1. yavapaiite-type BaGe(PO4)2 (C2/m): r²SCAN+U volume per atom 13 Å3/atom [expt.: volume = 12.95 Å³/atom (293 K, diffraction)]
2. Cu2In2SiS6 (Cc): r²SCAN+rVV10 volume per atom 20 Å3/atom
3. Zn2GaO2N (Cmc21): r²SCAN volume per atom 12 Å3/atom
4. BiMoO4 (Cmcm): vdW-DF3-opt2 volume per atom 14 Å3/atom